Calculated properties

- Nb2Cu (P4/nmm): r2SCAN volume 16.1 Å3/atom
- Li2PdO3 (#12): HSE06 volume 8.9 Å3/atom
- L21 Co2VGa: r2SCAN volume 11.7 Å3/atom [experiment: volume 12.08 Å³/atom (diffraction)]
- BaMg3TiN4 (#8): r2SCANh volume 13.8 Å3/atom
- CaGaN (#129): r2SCAN volume 15.8 Å3/atom [experiment: volume 16.05 Å³/atom (diffraction)]
- LuCuTe2 (P3m1): r2SCANh volume 27.5 Å3/atom
- Na3HgBi (P21/m): r2SCAN+rVV10 volume 26.9 Å3/atom
- α-NbPd3: r2SCAN volume 15.3 Å3/atom [experiment: volume 15.01 Å³/atom (diffraction)]
- MoPd3 (R-3m): r2SCAN volume 15.0 Å3/atom
- ScGa2Te4 (#166): r2SCAN+rVV10 volume 30.6 Å3/atom
- Y8ThN6 (#148): r2SCAN volume 18.9 Å3/atom
- Gd3BiO3 (#12): r2SCAN volume 19.6 Å3/atom
- strontium zirconium selenide (SrZrSe3) (#62): HSE06+D3 volume 24.4 Å3/atom
- Ta3Ir4Al (#123): r2SCAN volume 15.4 Å3/atom
- HfMoN2 (#62): r2SCAN volume 10.8 Å3/atom
- Ni9SiSb2 (#166): r2SCAN volume 11.9 Å3/atom
- Hf2Ta2C3 (#166): r2SCAN volume 13.1 Å3/atom
- rubinite (Ca3Ti2Si3O12): r2SCAN volume 11.2 Å3/atom
- Zr3Fe4Si4 (#71): r2SCAN volume 14.7 Å3/atom
- Mg4TiN4 (#63): r2SCAN volume 12.2 Å3/atom
- Hf2AlSi (Amm2): r2SCAN volume 18.0 Å3/atom
- Zn3SeS2 (#9): HSE06 volume 21.0 Å3/atom
- Ti2NbBi (P4/mmm): r2SCAN+rVV10 volume 18.7 Å3/atom
- HfIrSn (P-62m): r2SCAN volume 19.0 Å3/atom
- Na2Mg(CO3)2 (#148): HSE06 volume 10.5 Å3/atom [experiment: volume 10.54 Å³/atom (diffraction)]
- Ge8Se7S (#2): r2SCAN+rVV10 volume 23.4 Å3/atom
- In3Te4 (#166): r2SCAN+rVV10 volume 31.0 Å3/atom
- zinc-blende magnesia: r2SCAN+rVV10 volume 11.8 Å3/atom [experiment: MgO (Fm-3m): volume 9.34 Å³/atom (diffraction)]
- CaNi4P2 (#136): r2SCAN volume 12.7 Å3/atom
- Na2In3Ge (#156): r2SCAN volume 25.0 Å3/atom
- olivine Mn2GeS4: r2SCAN volume 20.3 Å3/atom [experiment: volume 20.55 Å³/atom (diffraction)]
- magnesium metaborate (MgB2O4) (#14): r2SCAN volume 7.9 Å3/atom